{"compound": "CrMo2N3", "space_group": "Cmc21, no. 36", "system": "(001) in-plane biaxial strain of -1.2%", "method": "DFT-r2SCAN", "V/N [Å3/atom]": 9}
{"compound": "Al3PAs2", "space_group": "P3m1, no. 156", "method": "PET-OMat-S (machine-learned potential)", "V/N [Å3/atom]": 23}
{"compound": "AlInGe", "space_group": "P63/mmc, no. 194", "method": "PET-OMat-S (machine-learned potential)", "remark": "doubtful: it relaxed to a cell whose proportions differ from the given one's by over 8%", "V/N [Å3/atom]": 24}
{"compound": "Cu3AgO2", "space_group": "R-3m, no. 166", "method": "DFT-PBE", "V/N [Å3/atom]": 15}
{"compound": "LaYSc2O6", "space_group": "P4/mmm", "method": "MACE-MPA-0 (machine-learned potential)", "V/N [Å3/atom]": 13}
{"compound": "Al3Ta3C5", "space_group": "P63/mmc, no. 194", "method": "DFT-PBEsol", "V/N [Å3/atom]": 11}
{"compound": "B2 AgMg", "space_group": "Pm-3m, no. 221", "system": "at p = 12 GPa", "experiment": "AgMg (Pm-3m) at ambient pressure: volume = 18.00 Å³/atom (diffraction)", "method": "PET-OMat-S (machine-learned potential)", "V/N [Å3/atom]": 16}
{"compound": "SnGe3", "space_group": "P-3m1", "system": "+4.5% biaxial strain in the (0001) plane", "method": "DFT-r2SCAN", "V/N [Å3/atom]": 28}
{"compound": "baddeleyite-type TiO2", "space_group": "P21/c", "system": "-0.5% biaxial strain in the (010) plane", "experiment": "unstrained TiO2 (P21/c): volume = 8.68 Å³/atom (diffraction)", "method": "PET-OMat-S (machine-learned potential)", "V/N [Å3/atom]": 10}
{"compound": "Bi2MnCd", "space_group": "P4/nmm, no. 129", "method": "DFT-PBEsol", "remark": "not the ground state", "V/N [Å3/atom]": 24}
{"compound": "V4CN3", "space_group": "Pm-3m, no. 221", "method": "PET-OMat-S (machine-learned potential)", "V/N [Å3/atom]": 9}
{"compound": "ordered Zr0.75Ti0.25N", "space_group": "P4/mmm, no. 123", "system": "(001) in-plane biaxial strain of +0.75%", "method": "DFT (LDA)", "V/N [Å3/atom]": 11}
{"compound": "Ti2SrBaO6", "space_group": "P4mm, no. 99", "system": "(110) in-plane biaxial strain of +2%", "method": "PET-OMAD-S (machine-learned potential)", "V/N [Å3/atom]": 13}
{"compound": "CoFe", "space_group": "Pm-3m, no. 221", "experiment": "volume = 11.66 Å³/atom (diffraction)", "method": "DFT-PBEsol", "V/N [Å3/atom]": 11}
{"compound": "YNa3Br6", "space_group": "Fm-3m, no. 225", "system": "at p = 4 GPa", "method": "DFT-PBEsol", "V/N [Å3/atom]": 29}
{"compound": "zinc-blende GeC", "space_group": "F-43m", "system": "+3% biaxial strain in the (001) plane", "method": "GFN1-xTB (tight binding)", "V/N [Å3/atom]": 13}
{"compound": "Hg2MgTe3", "space_group": "Imm2", "method": "DFT-PBE", "V/N [Å3/atom]": 36}
{"compound": "orthorhombic PtSi", "space_group": "Pnma, no. 62", "system": "(001) in-plane biaxial strain of +1%", "experiment": "unstrained PtSi (Pnma): volume = 14.95 Å³/atom (diffraction)", "method": "PET-OMAD-S (machine-learned potential)", "V/N [Å3/atom]": 15}
{"compound": "Hf3W3C5", "space_group": "Cm", "method": "MACE-MPA-0 (machine-learned potential)", "V/N [Å3/atom]": 12}
{"compound": "Ir2ThSi2", "space_group": "P4/nmm, no. 129", "system": "(001) in-plane biaxial strain of +3%", "method": "SevenNet-0 (machine-learned potential)", "V/N [Å3/atom]": 18}
{"compound": "NbSiC2", "space_group": "P3m1", "method": "PET-OMAD-S (machine-learned potential)", "V/N [Å3/atom]": 12}
{"compound": "face-centered cubic Au", "experiment": "volume = 16.96 Å³/atom (diffraction)", "method": "DFT-PBEsol", "V/N [Å3/atom]": 17}
{"compound": "Cd3Sc", "space_group": "Fm-3m, no. 225", "system": "at p = 3 GPa", "experiment": "Cd3Sc (P63/mmc) at ambient pressure: volume = 21.05 Å³/atom (diffraction)", "method": "SevenNet-l3i5 (machine-learned potential)", "V/N [Å3/atom]": 20}
{"compound": "Nb2CaBaO6", "space_group": "P4/mmm, no. 123", "method": "SevenNet-0 (machine-learned potential)", "V/N [Å3/atom]": 14}
{"compound": "Al2NiRh", "space_group": "P4/mmm, no. 123", "method": "PET-OMat-S (machine-learned potential)", "V/N [Å3/atom]": 13}
{"compound": "Zr2Ti3", "space_group": "R-3m", "method": "DFT-PBEsol", "V/N [Å3/atom]": 19}
{"compound": "stishovite (SiO2)", "space_group": "P42/mnm, no. 136", "system": "uniaxially strained by +1.5% along [110]", "experiment": "unstrained SiO2 (P42/mnm): volume = 7.79 Å³/atom (diffraction)", "method": "CHGNet 0.3.0 (machine-learned potential)", "V/N [Å3/atom]": 8}
{"compound": "Ni2BaAs2", "space_group": "I4/mmm, no. 139", "system": "at p = 20 GPa", "method": "DFT-PBEsol", "V/N [Å3/atom]": 16}
{"compound": "ordered Hf0.5Ti0.5S2", "space_group": "P21/m, no. 11", "method": "PBEsol+U+D3(BJ)-ATM", "V/N [Å3/atom]": 18}
{"compound": "ilmenite-type NaNbO3", "space_group": "R-3", "experiment": "volume = 12.83 Å³/atom (diffraction)", "method": "MACE-MPA-0 (machine-learned potential)", "V/N [Å3/atom]": 14}
{"compound": "CdMg3S4", "space_group": "Amm2", "method": "DFT-PBEsol", "V/N [Å3/atom]": 24}
{"compound": "Ga3NPAs", "space_group": "P3m1", "method": "DFT-PBE", "V/N [Å3/atom]": 19}